First-principles data

tetragonal rubidium potassium technetium oxide Rb$_2$KTcO$_4$ [I$\bar{4}$], external pressure of 10 GPa / optB88-vdW / volume: 16 Å³ per atom
Fe5SiAs [P4/mmm], -3% biaxial strain in the (001) plane / GGA-PBEsol / volume: 12 Å³ per atom
cubic antiperovskite SnCa$_3$O, uniaxial strain ∥ [111]: -1.5% / GAM / volume: 23 Å³ per atom; vs experiment: unstrained SnCa3O (Pm-3m): volume = 22.59 Å³/atom (diffraction)
orthorhombic ordered Ga$_{0.5}$Al$_{0.5}$P$_{0.5}$Sb$_{0.5}$ [Pmm2] / B3LYP / volume: 25 Å³ per atom